Experimentally, YVO4 (I41/amd) has a volume of 13.28 Å³/atom (diffraction). Within DFT-PBEsol, scheelite-type YVO4 in I41/a is found to have a mean atomic volume of 11.6 Å³/atom.